DFT results

LiMnO2 (P21/c) / DFT-PBEsol / volume: 9 Å3/atom; vs measured: LiMnO2 (Pmmn): volume 9.23 Å³/atom (diffraction)
B4CN4 (Amm2) / DFT-PBE / volume: 13 Å3/atom
MnSbO4 (P-1) / r2SCAN+rVV10 / volume: 11 Å3/atom
LaAu2Ge2 (I4/mmm) / DFT-PBE / volume: 21 Å3/atom
Ru2TiSb (I4/mmm) / DFT (r2SCAN) / volume: 15 Å3/atom
Ba2SeF2 (P-3m1) / r2SCANh / volume: 26 Å3/atom
As (Pmmn) / DFT (r2SCAN) / volume: 24 Å3/atom; vs measured: As (R-3m): volume 21.33 Å³/atom (78 K, diffraction)
Ca2CdN2 (I4/mmm) / r2SCAN+rVV10 / volume: 17 Å3/atom
Ca2BeP2 (Pmmn) / DFT (r2SCAN) / volume: 20 Å3/atom
K2Mn3S4 (Ibam) / r2SCAN+rVV10 / volume: 23 Å3/atom
BeMoO4 (P6422) / DFT (r2SCAN) / volume: 16 Å3/atom
MnFe (P4/mmm) / DFT-PBE / volume: 11 Å3/atom